Formula	Space group	System	Functional	Remark	Result	experimental value
rhombohedral aluminum antimonide	R-3m	at 2 GPa	rSCAN	-	cell volume per atom 22.0 Å^3/atom	AlSb (F-43m) at ambient pressure: volume = 28.86 Å³/atom (diffraction)
MgSiSb2	P4/mmm	-	PBEsol	-	cell volume per atom 22.0 Å^3/atom	-
orthorhombic As4S4TeSe	Imm2	+3% uniaxial strain along [100]	LDA	doubtful: it relaxed to a cell whose proportions differ from the given one's by over 8%	cell volume per atom 24.1 Å^3/atom	-
hexagonal YGdN2	P-6m2	at 5 GPa	AM05+U	-	largest atomic spin magnetic moment 6.874 μ_B	-
hexagonal Co6ZrGe6	P6/mmm	+6.75% shear strain between [0001] and [1-100]	PBEsol	-	DOS within ~0.4 eV of E_F 0.786 states/eV per atom	-
hexagonal Mo3NbN4	P-6m2	-2% biaxial strain in the (10-10) plane	PBEsol	-	cell volume per atom 9.8 Å^3/atom	-
SnSiGe2	P-4m2	-1% uniaxial strain along [100]	PBE	without LO-TO splitting	top zone-centre optical mode 354 1/cm	-
Co	Fm-3m	-	RPBE	-	DOS within ~0.2 eV of E_F 1.189 states/eV per atom; mean magnitude of the group velocity on the Fermi surface 3.710 10⁵ m/s; electron spin polarization in an energy window around E_F -73.89 %; arithmetic mean of the Voigt and Reuss shear moduli 93.23 GPa; modulus of elasticity (Hill average) 239.9 GPa; elastic tensor component C11 262.1 GPa	Young's modulus = 199.7 GPa (β (fcc), 298 K), C11 = 225 GPa (298 K); Co (P63/mmc): shear modulus = 77.47 GPa (polycrystal, averaged literature data, extrapolated to 0 K with empirical linear temperature law)